Simulation summary

fcc metallic silver, substitutional Mn, 1 out of 27
functional: PBEsol
cell length a: 4.047 Å
average distance from the dopant site to its 12 nearest neighbors: 2.844 Å
volumetric strain based on volume per atom: -0.409 %

SrCd2As2 [P-3m1], La substituting for Sr, under +1.2% of biaxial strain in the (0001) plane (on the ordered crystal's own axes), 1 in 6
functional: PBEsol
cell length a: 4.495 Å
c: 7.207 Å
average distance from the dopant site to its 6 nearest neighbors: 3.099 Å
volumetric strain based on volume per atom: -0.920 %

aluminum orthotantalate (AlTaO4) [Pbcn, #60]
functional: PBEsol
cell length a: 4.474 Å
unit-cell parameter b: 11.30 Å
c: 4.767 Å
mass density: 7.495 g/cm^3
average nearest-neighbor distance: 1.891 Å
shortest interatomic distance d_min: 1.878 Å
experiment: a = 4.473, b = 11.308, c = 4.775 Å (diffraction, on the paper's own axes), density 7.47 g/cm³ (alumotantite)

2H-molybdenum(IV) selenide, Mo-site Bi, 1 out of 8
functional: r²SCAN+D3(BJ)
cell length a: 3.411 Å
c: 12.81 Å
average distance from the dopant site to its 6 nearest neighbors: 2.742 Å
volumetric strain based on volume per atom: 5.154 %

ZnGa2Te4 [C2]
functional: PBEsol
cell length a: 8.388 Å
unit-cell parameter b: 11.77 Å
c: 5.937 Å
mass density: 5.730 g/cm^3
average nearest-neighbor distance: 2.635 Å
average nearest-neighbor distance around Ga (CN = 4): 2.636 Å
experiment: ZnGa2Te4 (defect chalcopyrite (uncertain)): density 5.67 g/cm³

SrRuO3 [I4/mcm]
functional: PBEsol
cell length a: 5.482 Å
c: 7.904 Å
mass density: 6.620 g/cm^3
average nearest-neighbor distance: 2.084 Å
average nearest-neighbor distance around Sr (CN = 12): 2.767 Å
experiment: SrRuO3 (orthorhombic perovskite, Pnma): density 6518 kg/m³

3R-WS2 [R3m]
functional: rev-vdW-DF2
cell length a: 3.174 Å
c: 18.55 Å
mass density: 7.635 g/cm^3
average nearest-neighbor distance: 2.417 Å
mean interlayer spacing ⟨d⟩: 6.182 Å
experiment: a = 3.162, c = 18.5 Å (rhombohedral), density 7.73 g/cm³ (3R)

zirconium tantalum silicide ZrTa3Si2 [Pmc2_1, #26]
functional: PBE
cell length a: 5.149 Å
unit-cell parameter b: 6.283 Å
c: 6.285 Å

In2SeS [P-3m1, #164]
functional: PBE+D3(BJ)
cell length a: 3.958 Å
c: 16.45 Å
mass density: 5.071 g/cm^3
average nearest-neighbor distance: 2.597 Å
mean interlayer spacing ⟨d⟩: 8.224 Å

zirconium titanium nitride ZrTiN2 [R-3m, #166]
functional: PBEsol
cell length a: 3.108 Å
c: 15.16 Å
mass density: 6.563 g/cm^3
average nearest-neighbor distance: 2.171 Å
shortest interatomic distance d_min: 2.145 Å

tantalum niobium carbide TaNbC2 [R-3m, #166], Nb-site W, 1 out of 7
functional: PBE
cell length a: 3.164 Å
c: 15.49 Å
average distance from the dopant site to its 6 nearest neighbors: 2.227 Å
volumetric strain based on volume per atom: -0.550 %

Rh-Co-Al compound RhCoAl2 [P4/mmm, #123]
functional: PBE
cell length a: 2.941 Å
c: 5.826 Å

Ti-Hg-Sn compound Ti2HgSn [Pmmm, #47]
functional: PBEsol
cell length a: 2.990 Å
unit-cell parameter b: 4.128 Å
c: 5.899 Å

Si2CO6 [C2, #5], C-site B, 1 out of 6
functional: PBEsol
cell length a: 7.616 Å
unit-cell parameter b: 4.852 Å
c: 5.091 Å
average distance from the dopant site to its 4 nearest neighbors: 1.452 Å
volumetric strain based on volume per atom: 1.228 %

Cd3GeS4 [R3m, #160], Ge-site Ga, 1 out of 4
functional: PBEsol
cell length a: 7.600 Å
c: 9.373 Å
average distance from the dopant site to its 3 nearest neighbors: 2.454 Å
volumetric strain based on volume per atom: -0.476 %

KNi2Se2 [I4/mmm]
functional: r2SCAN
cell length a: 3.913 Å
c: 13.02 Å
experiment: a = 3.909, c = 13.412 Å (300 K, diffraction)

Au-Bi compound Au3Bi [Pmmn, #59]
functional: PBE
cell length a: 4.647 Å
unit-cell parameter b: 5.967 Å
c: 6.164 Å
mass density: 15.55 g/cm^3
average nearest-neighbor distance: 2.922 Å
shortest interatomic distance d_min: 2.868 Å

Cd2Hg4S3Te3 [P3m1, #156], Hg-site Ga (site 4 of 4), x_Ga = 8.33%
functional: PBEsol
cell length a: 4.379 Å
c: 21.30 Å
average distance from the dopant site to its 4 nearest neighbors: 2.365 Å
volumetric strain based on volume per atom: -0.471 %

Au3Cu3Sn5Bi [P3m1], Ag substituting for Au (site 2 of 3), 11.1% Ag
functional: r2SCAN
cell length a: 4.297 Å
c: 15.97 Å
average distance from the dopant site to its 8 nearest neighbors: 2.868 Å
volumetric strain based on volume per atom: 0.033 %

KLiTa2O6 [R3]
functional: r2SCAN
cell length a: 5.550 Å
c: 13.91 Å

W2Mo2SSe7 [P3m1, #156]
functional: PBE+D3(BJ)
cell length a: 3.263 Å
c: 25.36 Å

Cd3SSe2 [P-3m1], In substituting for Cd (next to 6 Se), 1 in 12
functional: PBE
cell length a: 3.999 Å
c: 9.803 Å
average distance from the dopant site to its 6 nearest neighbors: 2.839 Å
volumetric strain based on volume per atom: 0.478 %

cesium rubidium gallium sulfide CsRbGa2S4 [C2, #5]
functional: PBE
cell length a: 7.755 Å
unit-cell parameter b: 12.02 Å
c: 5.995 Å

tungsten molybdenum nitride W2MoN3 [P1, #1]
functional: PBE
cell length a: 2.873 Å
unit-cell parameter b: 4.059 Å
c: 5.762 Å
mass density: 13.59 g/cm^3
average nearest-neighbor distance: 2.164 Å
average nearest-neighbor distance around Mo (CN = 6): 2.225 Å

strontium lead titanium oxide SrPbTi2O6 [I4mm, #107], Pb-site Ag, 1 out of 4
functional: PBE
cell length a: 5.425 Å
c: 9.067 Å
average distance from the dopant site to its 8 nearest neighbors: 2.650 Å
volumetric strain based on volume per atom: 3.759 %

copper silver sulfide (AgCuS) [Cmcm, #63]
functional: r2SCAN
cell length a: 3.935 Å
unit-cell parameter b: 6.767 Å
c: 8.261 Å
mass density: 6.145 g/cm^3
average nearest-neighbor distance: 2.317 Å
shortest interatomic distance d_min: 2.256 Å
experiment: a = 4.06, b = 6.66, c = 7.99 Å (diffraction, on the paper's own axes), density 6.194 g/cm³ (stromeyerite, X-ray density)

tungsten molybdenum nitride WMoN [Imma, #74]
functional: PBE
cell length a: 4.204 Å
unit-cell parameter b: 4.250 Å
c: 8.256 Å
mass density: 13.23 g/cm^3
average nearest-neighbor distance: 2.125 Å
shortest interatomic distance d_min: 2.122 Å

Ge9Si [R3m, #160], Si-site As, 1 out of 4
functional: PBEsol
cell length a: 4.020 Å
c: 48.82 Å
average distance from the dopant site to its 4 nearest neighbors: 2.522 Å
volumetric strain based on volume per atom: 1.267 %

ZrTiO4 [Pmma]
functional: PBEsol
cell length a: 3.893 Å
unit-cell parameter b: 3.879 Å
c: 10.15 Å

MoSSe, 2D form
functional: PBE
cell length a: 3.249 Å
thickness between the outermost atoms: 3.232 Å

TiSiN2O [Cc, #9], O-site Cl, x_Cl = 25%
functional: PBEsol
cell length a: 9.877 Å
unit-cell parameter b: 5.845 Å
c: 5.053 Å
average distance from the dopant site to its 2 nearest neighbors: 2.302 Å
volumetric strain based on volume per atom: 3.419 %

In3Al3P5As [P3m1, #156]
functional: PBEsol
cell length a: 4.021 Å
c: 19.91 Å